Computed values

cubic K<sub>4</sub>SnS<sub>4</sub> in P-43m, under biaxial strain of +1.5% in the (001) plane by PBEsol+D3(BJ) → volume 28.4 Å^3/atom
trigonal Ga<sub>2</sub>BAs<sub>3</sub> in P3m1, under biaxial strain of +2% in the (0001) plane by DFT (PBE) → total energy per atom referenced to zero strain 7.762 meV atom⁻¹, mean in-plane normal stress in the tension-positive convention 2.981 GPa
tetragonal Zn<sub>5</sub>Sn<sub>7</sub> in I4mm by vdW-DF → volume 26.1 Å^3/atom
CuMnRh2F12 in P-1 by DFT (PBE) (remark: not the ground state) → volume 12.6 Å^3/atom
rhombohedral MgCdS<sub>2</sub> in R3m, under biaxial strain of +3% in the (10-10) plane by DFT (PBE) → total energy per atom referenced to zero strain 11.10 meV atom⁻¹, mean in-plane normal stress in the tension-positive convention 2.331 GPa
cuprite (Cu<sub>2</sub>O) by DFT (PBEsol) → volume 12.6 Å^3/atom; vs experiment: volume 12.96 Å³/atom (diffraction)
B2 RuAl by DFT (PBE) → volume 13.6 Å^3/atom; vs experiment: volume 13.39 Å³/atom (diffraction)
La2CdSiO6 in P4/mmm by DFT (PBEsol) → volume 12.5 Å^3/atom
tetragonal TiTaO<sub>4</sub> in I-4m2 by DFT (PBE) → volume 12.7 Å^3/atom
Sb<sub>2</sub>STe<sub>2</sub>, 2D sheet by LAK (remark: doubtful) → E<sub>vac</sub> − E<sub>VBM</sub> 6.05 eV
wurtzite ZnSe in P63mc, +2% biaxial strain in the (0001) plane by PET-MAD-S 1.6 (machine-learned potential) → total energy per atom referenced to zero strain 6.792 meV atom⁻¹, mean in-plane normal stress in the tension-positive convention 2.339 GPa
Zn2GaAl3O8 in Cm, +2% uniaxial strain along [010] by DFT (PBEsol) → electron effective mass m* 0.30 m0
BaSrTi2O6 in R3m, +0.75% biaxial strain in the (0001) plane by DFT (PBEsol) → total energy per atom referenced to zero strain 1.342 meV atom⁻¹, mean in-plane normal stress in the tension-positive convention 2.556 GPa
SiP, 2D sheet by PBEsol+D3(BJ) → E<sub>vac</sub> − E<sub>VBM</sub> 5.75 eV
cubic GaAs, under biaxial strain of -1% in the (110) plane by GFN1-xTB (tight binding) → volume 23.8 Å^3/atom; vs experiment: unstrained GaAs (F-43m): volume 22.59 Å³/atom (diffraction)
cubic FeMo<sub>7</sub> in Im-3m by SevenNet-0 (machine-learned potential) → K<sub>0</sub> 247 GPa
In3AlO6 in R3, +1.2% biaxial strain in the (10-10) plane by MACE-MPA-0 (machine-learned potential) → total energy per atom referenced to zero strain 2.806 meV atom⁻¹, mean in-plane normal stress in the tension-positive convention 3.113 GPa
monoclinic AuCrO<sub>2</sub> in C2/m by PBEsol+U → electron effective mass m* 0.79 m0
orthorhombic Mg<sub>7</sub>PbSe<sub>6</sub>Te<sub>2</sub> in Amm2 by DFT (PBEsol) → electron effective mass m* 0.55 m0
trigonal AuBSe<sub>2</sub> in P3m1 by PBE+D3(BJ) → volume 19.0 Å^3/atom
monoclinic Co<sub>3</sub>Ni<sub>2</sub>Si<sub>10</sub> in C2/m by DFT (r2SCAN) → ΔH<sub>f</sub> -0.43 eV atom⁻¹
NbTaAl6 in C2/m, -1% biaxial strain in the (001) plane by PET-OMat-S (machine-learned potential) → total energy per atom referenced to zero strain 2.536 meV atom⁻¹, mean in-plane normal stress in the tension-positive convention -2.626 GPa
orthorhombic Ge<sub>3</sub>HfO<sub>8</sub> in Immm, uniaxially strained by +1.5% along [010], zero transverse strain by DFT (PBEsol) → directional harmonic mean hole mass ⟨1/m<sub>h</sub>*⟩⁻¹ 1.540 m0, total energy per atom referenced to zero strain 2.676 meV atom⁻¹, uniaxial stress (+ tensile, − compressive) 6.033 GPa
Li7TaAs4 in C2/c by DFT (r2SCAN) → density 3.949 g/cc, mean nearest-neighbour distance 2.552 Å, a-axis lattice constant 13.49 Å, b 6.111 Å, unit-cell edge length c 12.09 Å, angle between the a and c axes of the conventional cell 116.7 °
mixed-valence perovskite CsAuCl<sub>3</sub> by GLLB-SC → calculated E<sub>g</sub> 0.99 eV
hexagonal MgSc<sub>7</sub> in P-6m2, under biaxial strain of -1.2% in the (0001) plane by LAK → mean density of states in a window of roughly ±0.2 eV centred on E<sub>F</sub> 1.692 states/eV per atom
TiGeO4 in Cmmm by MACE-MPA-0 (machine-learned potential) → K<sub>0</sub> 189 GPa
tetragonal CdSn<sub>3</sub>O<sub>4</sub> in P4mm by PBE+D3(BJ) → calculated E<sub>g</sub> 0.37 eV
trigonal AlBNSb in P3m1 by LAK → volume 14.9 Å^3/atom
trigonal Ge<sub>3</sub>Sn<sub>2</sub>C<sub>3</sub> in P3m1, P = 4 GPa by rev-vdW-DF2 → volume 15.5 Å^3/atom
tetragonal Mn<sub>3</sub>FePt<sub>12</sub> in P4/mmm by PW91 → mean density of states in a window of roughly ±0.4 eV centred on E<sub>F</sub> 0.747 states/eV per atom, spin polarization near the Fermi level 11.59 %, largest atomic spin magnetic moment 3.721 Bohr magnetons
TiWTe8 in P422 by hybrid DFT (HSE06) → calculated E<sub>g</sub> 0.00 eV